* Ba1 O12 Sn4 Zn3 (Im-3, No. 204): DFT-r2SCAN elastic constant (C11) 334 GPa, elastic constant (C12) 116 GPa, elastic constant (C44) 72.5 GPa
* elpasolite Cs2AgBiBr6: r²SCAN+rVV10 elastic constant (C11) 49.2 GPa, elastic constant (C12) 17.2 GPa, elastic constant (C44) 8.5 GPa; vs experiment: C11 = 44.5 GPa (by inelastic x-ray scattering, on a single crystal), C12 = 17.63 GPa (single crystal, inelastic X-ray scattering), C44 = 8.56 GPa (single crystal, inelastic X-ray scattering)
* C8H24Cl2CuN4O8 (P-1, No. 2): r²SCAN+rVV10 elastic constant (C44) 8.8 GPa, elastic constant (C55) 6.7 GPa, elastic constant (C66) 7.5 GPa, elastic constant (C14) 0.0 GPa, elastic constant (C15) 3.3 GPa, elastic constant (C16) 2.4 GPa
* Al2 Hf6 Ru1 (P-62m, No. 189): DFT-r2SCAN elastic constant (C11) 201 GPa, elastic constant (C12) 98.3 GPa, elastic constant (C13) 79.9 GPa, elastic constant (C33) 206 GPa, elastic constant (C44) 75.4 GPa